Pb4Se2STe (space group Cm); PBEsol; G_VRH 29.02 GPa; VRH Young's modulus 73.41 GPa; highest Gamma-point phonon wavenumber of the calculated cell 172.5 cm-1; energy relative to the composition-weighted average of Pb₄S₃Te and Pb₄Se₃Te in their C2/m forms 0.475 meV atom⁻¹; Poisson's ratio from the Hill-averaged bulk and shear moduli 0.265; polycrystalline longitudinal sound velocity 3.317 km s⁻¹
Sc₂ZnGa (space group #123); r²SCAN; unit cell dimension a 4.711 Å; c lattice constant 3.331 Å; density 5.053 g/cm³; average nearest-neighbor distance ⟨dNN⟩ 2.885 Å
Ca₂LaNbO₆ (space group #87); r²SCAN; computed direct gap Eg,dir 3.571 eV
ScAgPb (space group #216); PBEsol; c44 42.48 GPa; Poisson's ratio from the Hill-averaged bulk and shear moduli 0.317; polycrystalline longitudinal sound velocity 3.735 km s⁻¹; vt (polycrystal) 1.933 km s⁻¹; Debye temperature from elastic constants 225.9 K
TiNH (space group F-43m), on the lattice of ZrNH; PET-OMAD-S (machine-learned potential) (remark: without LO-TO splitting); ω_max(Γ) 883 cm-1
InGa₃NAs₃ (space group #6), (010) in-plane biaxial strain of +1%; PBEsol; average DOS within approximately ±0.2 eV of the Fermi level 0.072 states/eV per atom; energy relative to the unstrained structure 2.094 meV atom⁻¹; average in-plane stress (tensile positive) 1.603 GPa
cubic strontium dichloride, (111) in-plane biaxial strain of +2.4%; PET-OMat-S+D3(BJ) (machine-learned potential); lattice thermal conductivity at room temperature, averaged over x, y and z 1.949 W/(m·K); lattice thermal conductivity κ⊥ (normal to c) at room temperature 1.854 W/(m·K); κL along the c axis at room temperature 2.140 W/(m·K); isotopically pure lattice thermal conductivity κ_pure at room temperature, averaged over x, y and z 1.957 W/(m·K); vs observed: unstrained SrCl2 (Fm-3m): thermal conductivity = 2.3 W/(m K) (300 K), thermal conductivity = 2.2074 W/(m K) (ceramic, 299.01 K, 99% dense, hot pressed with 3 vol% TiO2, corrected for radiation and TiO2, radial heat flow)
Ti2Pt2GeSi (space group R3m); PBEsol; atomic volume 16.9 Å3/atom
Ti₄CdAg (space group #123); BEEF-vdW; average DOS within approximately ±0.2 eV of the Fermi level 0.803 states/eV per atom
Hg2ZnSeTe2 (space group Imm2), -3.6% uniaxial strain along [100]; PET-OMAD-S (machine-learned potential); atomic volume 29.9 Å3/atom
Rh₂ZnIn (space group #123), (110) in-plane biaxial strain of +1%; PBEsol; lowest Γ-point phonon frequency excluding acoustic modes (imaginary reported as negative) 123.6 cm-1
PbCd₅Se₆ (space group #146); M05-2X; computed direct gap Eg,dir 4.304 eV